- LaNbSe4 in #115, P = 3 GPa: DFT (PBEsol) V/N 24.0 Å³/atom
- Cd2SO in #123, ε_biax = -1% in the (110) plane: r2SCAN meta-GGA unit-cell parameter a 3.649 Å, lattice constant c 4.984 Å, calculated density 6.829 g/cm3, mean nearest-neighbour distance 2.492 Å, shortest bond length from O to its first coordination sphere 2.492 Å, longest center-to-vertex distance in the O coordination polyhedron 2.605 Å
- Zn2Hg2S3Se in #160: Stillinger-Weber (force field) V/N 23.1 Å³/atom
- antifluorite Mg2Ge: DFT (PBE) bulk elastic modulus 50 GPa [experiment: bulk modulus 54.6 GPa (single crystal, from measured single-crystal elastic constants)]
- Ba2TiSnO6 in #25, uniaxially strained by +1.5% along [001]: PET-OMat-S (machine-learned potential) V/N 14.2 Å³/atom
- Zn2PbBi in #6: DFT (PBE) electronic DOS in a window of about ±0.2 eV centered on the Fermi energy 0.412 states/eV per atom, mean Fermi velocity ⟨vF⟩ 9.397 10⁵ m/s
- BiSbS3 in C2, +3.6% biaxial strain in the (100) plane, other dimensions held: CHGNet 0.3.0 (machine-learned potential) (remark: doubtful: it relaxed to a cell whose proportions differ from the given one's by over 8%) strain energy per atom 5.967 meV/atom, average in-plane normal stress (+ tensile, − compressive) 0.871 GPa
- 24R-SiC in #160, ε_biax = -1.5% in the (0001) plane: optB88-vdW electron band mass 0.55 mₑ [experiment: unstrained SiC (alpha, wurtzite, P63mc): electron mass 0.6 m_e (300 K)]
- tetragonal EuTiO3, (001) in-plane biaxial strain of +2.4%, no out-of-plane cell relaxation: DFT-LDA mean nearest-neighbour distance 2.070 Å, shortest bond length from O to its first coordination sphere 1.945 Å, longest center-to-vertex distance in the O coordination polyhedron 1.977 Å
- Ba3CdSn4O12 in Pmm2: DFT (PBEsol) directionally averaged hole effective mass (harmonic mean) 1.661 mₑ
- anatase-type ZrO2 in I41/amd, +3% uniaxial strain along [001]: DFT (PBEsol) static k value 15.1 [experiment: ZrO2 (phase not stated): static permittivity 25 (gate dielectric)]
- Zn5S3Se2 in #119: HSE06 hybrid DFT theoretical minimum vertical band gap 2.948 eV
- Ca2TiSnO6 in #123, in the Sr2TiSnO6 lattice: DFT (PBEsol) theoretical E_gap 1.65 eV
- Ge in #139, input symmetry Immm: DFT (PBE) (remark: doubtful: it includes the strain energy of another functional's geometry) E − E(diamond structure) 307.5 meV/atom
- FeCoPtNi in #47, uniaxially strained by -0.8% along [001]: DFT (PBE) magnetization M 1.38 μ_B/atom [experiment: unstrained Fe0.25Co0.25Ni0.25Pt0.25 (alloy, Fm-3m): saturation moment per atom 1.456 μB (50 K, isothermal magnetization curve)]
- SiGe3 in #187, under uniaxial strain of +2% in the [1-100] direction, other dimensions fixed: Tersoff (force field) strain energy per atom 4.328 meV/atom, uniaxial tensile stress (negative in compression) 3.118 GPa
- MnFe2 in C2/m, -2.4% uniaxial strain along [001]: MEAM (force field) (remark: doubtful) strain energy per atom 3.351 meV/atom, uniaxial tensile stress (negative in compression) -3.891 GPa
- Ga6AlP3As4 in #160, uniaxially strained by +3% along [11-20]: DFT (PBEsol) directionally averaged hole effective mass (harmonic mean) 0.145 mₑ, strain energy per atom 6.755 meV/atom, uniaxial tensile stress (negative in compression) 3.374 GPa
- FeRh2O4 in #141: r2SCAN meta-GGA magnetization M 0.57 μ_B/atom
- GaBN2 in #189: r²SCAN+rVV10 theoretical minimum vertical band gap 2.836 eV
- Cu4MnF7 in #216: PBE+U formation energy from the elements -1.76 eV atom⁻¹
- NaLi2CuZrSe4 in #111: PET-OMat-S (machine-learned potential) bulk elastic modulus 25 GPa
- cadmium thiogallate (CdGa2S4), uniaxially strained by +3% along [100]: DFT (PBEsol) theoretical minimum vertical band gap 2.024 eV [experiment: unstrained CdGa2S4 (thiogallate, I-4): smallest direct gap 3.25 eV (300 K, forbidden transition, optical)]
- CoRuGeSi in #99: PET-OMat-S (machine-learned potential) VRH shear modulus G 52.85 GPa, Young's modulus E in the Hill approximation 144.4 GPa, Poisson's ratio νH in the Hill approximation 0.366, longitudinal sound speed in the polycrystalline material 5.512 km s⁻¹, polycrystalline transverse sound velocity 2.533 km s⁻¹, Debye temperature derived from elastic moduli 360.1 K